DFT results

compound  space group  case  functional  remark  volume [Å³/atom]  observed
orthorhombic V<sub>2</sub>H  C222  -  PBEsol  -  9.5  -
monoclinic K<sub>3</sub>PbSe<sub>3</sub>  C2/m  -  r2SCAN  -  35.5  -
VSnO4  Cmmm  -  HSE06  -  10.8  -
tetragonal Au<sub>2</sub>In<sub>2</sub>BiSb  P-4m2  (001) in-plane biaxial strain of +3%  PBEsol  -  25.8  -
rhombohedral In<sub>2</sub>Ga<sub>3</sub>P<sub>3</sub>As<sub>2</sub>  R3m  -  AM05  -  23.3  -
Co3NiRu4  Im-3m  -  HSE06  doubtful  13.2  -
tetragonal WRu<sub>4</sub>Al<sub>3</sub>  I4/mmm  -1.5% uniaxial deformation along [100]  r2SCAN  -  13.6  -
tetragonal Ag<sub>2</sub>MnSnS<sub>4</sub>  I-42m  -  PBEsol  -  18.9  -
tetragonal Bi<sub>2</sub>O<sub>2</sub>Se  I4/mmm  -  PET-OMAD-S (machine-learned potential)  -  18.2  volume 18.49 Å³/atom (diffraction)
hexagonal Ga<sub>2</sub>TeS  P6<sub>3</sub>mc  at 2 GPa  LDA  -  23.5  -
cubic Mg<sub>2</sub>C  Fm-3m  -  revM06  -  13.0  -
orthorhombic Na<sub>4</sub>Mg<sub>2</sub>Zn<sub>2</sub>Sb<sub>3</sub>As  Fmm2  -  HSE06  -  26.6  -
trigonal InGaP<sub>2</sub>  P3m1  -  mBEEF  -  23.2  -
tetragonal CoAuNi  I4mm  -  PET-OMat-S (machine-learned potential)  -  13.3  -
rhombohedral ScTlTe<sub>2</sub>  R-3m  -  BEEF-vdW  -  33.2  -
rhombohedral CdHgS<sub>2</sub>  R3m  at 3 GPa  PBEsol  -  23.9  -
tetragonal Zr<sub>2</sub>O  P4<sub>2</sub>/mnm  -  r2SCAN  -  16.0  -
SrV2O6  C2/m  -  PET-MAD-S 1.6 (machine-learned potential)  -  13.1  SrV2O6 (Pnma): volume 12.49 Å³/atom (diffraction)
Mo2InGaO6  Pm  -  HSE06  -  13.2  -
trigonal Sc<sub>6</sub>O  P-31m  -  LDA  -  19.3  -
cubic Sr<sub>4</sub>H<sub>3</sub>F<sub>5</sub>  P-43m  -  PBEsol  -  16.0  -
monoclinic HgPb<sub>2</sub>I<sub>2</sub>Cl<sub>2</sub>  Cm  -  HISS  -  40.8  -
BaSrCa2I8  Immm  -  PBEsol  -  45.7  -
chalcopyrite ZnGeN<sub>2</sub>  -  -  WC  -  11.5  ZnGeN2 (Pna21): volume 11.40 Å³/atom (diffraction)